DFT results

crystal & symmetry & case & measured & functional & remark & calculated band gap [eV] \\
\hline
wurtzite GaAs & P63mc, #186 & - & GaAs (phase not stated): band gap = 1.42 eV (298 K, direct, intrinsic) & HSEsol & - & 1.25 \\
orthorhombic In4TeS & Amm2, #38 & - & - & hybrid DFT (HSE06) & - & 0.00 \\
trigonal Ag2CaSrAsP & P3m1, #156 & 1/1 SL & - & hybrid DFT (HSE06) & - & 0.60 \\
tetragonal Pt2NdSiGe & I4mm, #107 & 1/1 SL & - & mBEEF & doubtful: the cell isn't fully relaxed & 0.00 \\
trigonal Sc2LiNaS4 & P3m1, #156 & 1/1 SL & - & revM11 & - & 7.56 \\
alpha-AgGaO2 & R-3m & - & optical gap = 2.4 eV (powder, optical onset) & B3PW91 & - & 2.38 \\
orthorhombic RhNiTa2 & Pmm2, #25 & 1/1 SL & - & AM05 & - & 0.00 \\
Sc4Au2ZnAl & R-3m & - & - & TASK & - & 0.00 \\
tetragonal Ga4Co2Mg2SrBa & P4/mmm, #123 & 2/2 SL & - & hybrid DFT (HSE06) & - & 0.00 \\
cubic AlNiCo2 & Fm-3m, #225 & - & - & PBEsol+DMFT & - & 0.00 \\
trigonal In2BiYO6 & P-3m1, #164 & 1/1 SL & - & GW (G₀W₀@PBEsol) & - & 2.14 \\
orthorhombic GaRbS2 & Ama2, #40 & - & - & DFT (PBEsol) & - & 2.86 \\
Ni2AsSe2 & - & sheet, two layers, parallel, Se over Se & - & MVS & - & 0.00 \\
tetragonal Bi2HgZnSr2Na2 & P-4m2, #115 & 1/1 SL & - & WC & - & 0.19 \\
tetragonal RhIrFe2Ti4 & P4/nmm, #129 & 2/2 SL & - & DFT (PBEsol) & - & 0.00 \\
TaNi & Pmma & - & - & hybrid DFT (HSE06) & - & 0.00 \\
chalcopyrite GaCuS2 & - & - & band gap = 2.5 eV (77 K, direct, A transition, E parallel c, wavelength derivative reflectivity) & DFT (PBEsol) & - & 0.84 \\
D022 Al3Ti & - & - & Al3Ti (phase not stated): band gap = 0 eV (metallic, no gap) & SCAN & - & 0.00 \\
orthorhombic CdSiAsP & I212121, #24 & 1/1 SL & - & hybrid DFT (HSE06) & - & 1.89 \\
monoclinic Pb3Sn3SeSTe4 & Pm, #6 & 1/1 SL & - & HSEsol & - & 0.30 \\
tetragonal ZnCo2Mn2Hf & P-4m2, #115 & 2/2 SL & - & PBEsol+SOC & - & 0.00 \\
hexagonal CuSrP & P-6m2, #187 & - & - & rMS-RPBEl & - & 0.00 \\
AgIn2 & P63/mmc & - & AgIn2 (C16, I4/mcm): band gap = 0 eV (a metal, no gap) & HSE12s & - & 0.00 \\
AgCu2I2Br2 & Cmm2 & 1 + 1 superlattice & - & hybrid DFT (HSE06) & - & 0.00 \\
hexagonal NbTaLi2O4 & P-6m2, #187 & 3/3 SL & - & DFT (PBEsol) & - & 1.47 \\
trigonal MoCrAs4 & P-3m1, #164 & 2/2 SL & - & sX-LDA & - & 0.00 \\
triclinic Cu2La2Ba2Se3S3 & P-1, #2 & 2/2 SL & - & DFT (PBEsol) & - & 0.73 \\
CoNiInSb & Pmn21 & - & - & WC & - & 0.00 \\
tetragonal YSrO2I & I4mm, #107 & - & - & DFT (PBEsol) & - & 2.72 \\
MgCdScN & P2/m & 1 + 1 superlattice & - & HISS+SOC & - & 0.00 \\
monoclinic Ta2YLaO8 & Cm, #8 & 2/2 SL & - & hybrid DFT (HSE06) & - & 4.93 \\
orthorhombic PbNi2La & Pmma, #51 & - & - & PBEsol+DMFT & - & 0.00 \\